Computed values

Within PBE0@PBE, InGa5P6 (Cm) (+3% biaxial strain in the (001) plane) is found to have a theoretical VBM–CBM gap of 2.15 eV.
As measured, ZnGeN2 (Pna21) has a band gap of 3.2 eV (powder, diffuse reflectance at room temperature). Within PBEsol0, ZnGeN2 (zinc germanium nitride) (R3m) is found to have a theoretical VBM–CBM gap of 1.28 eV.
NaKH2S2 (Pccm) (on the lattice of NaAgH2S2) was studied in GGA-PBE, where its theoretical VBM–CBM gap equals 3.19 eV.
Pb4C3Ge (P-43m) was studied in PBE+D3(BJ), where its theoretical VBM–CBM gap equals 0.00 eV.
GeSi5C6 (P3m1) (on the lattice of PbSi5C6) was studied in PBE0@PBE, where its theoretical VBM–CBM gap equals 3.23 eV.
ordered CdSe0.5Te0.5 (R3m) was studied in PBE0, where its theoretical VBM–CBM gap equals 1.66 eV.
As measured, unstrained InSb (F-43m) has a band gap of 0.16 eV. Within HSE, zinc-blende indium antimonide (+2.4% uniaxial strain along [111], other dimensions held) is found to have a theoretical VBM–CBM gap of 0.00 eV.
Within r²SCAN+D3(BJ)-ATM, Mg2CdZnTe4 (P1) is found to have a theoretical VBM–CBM gap of 1.86 eV.